{"compound": "W3Ag", "space_group": "Pm-3m", "method": "PBE+SOC", "volume [Å³ per atom]": 16}
{"compound": "Mg6CdIn", "space_group": "P-6m2", "method": "PBEsol", "volume [Å³ per atom]": 22}
{"compound": "wurtzite InN", "space_group": "P63mc", "system": "+3.6% biaxial strain in the (0001) plane", "method": "PBE", "volume [Å³ per atom]": 17, "measured": "unstrained InN (P63mc): volume = 15.39 Å³/atom (diffraction)"}
{"compound": "AlInScN₃", "space_group": "P3m1", "method": "PBEsol", "volume [Å³ per atom]": 11}